Simulation summary

Ge2BiSbTe5 [No. 8] / SevenNet-0 (machine-learned potential) / volume 33.3 Å³/atom
yttrium orthoaluminate [No. 167] / MS2 / volume 10.1 Å³/atom [measured: YAlO3 (P63/mmc): volume 12.34 Å³/atom (diffraction)]
tellurium [No. 5] / MACE-MPA-0 (machine-learned potential) (remark: doubtful: it relaxed to a cell whose proportions differ from the given one's by over 8%) / volume 32.6 Å³/atom [measured: Te (P3121): volume 34.00 Å³/atom (diffraction)]
Se3S [No. 229] / PET-OMat-S (machine-learned potential) / volume 21.3 Å³/atom
Pb3S2Se [No. 71] / DFT-PBEsol / volume 26.6 Å³/atom
FeMoSi2 [No. 4] / PET-OMat-S (machine-learned potential) / volume 12.9 Å³/atom
La2GaAl2As [No. 44] / MACE-MPA-0 (machine-learned potential) / volume 23.5 Å³/atom
ZnCdC2O6 [No. 148] / DFT-PBE / volume 10.9 Å³/atom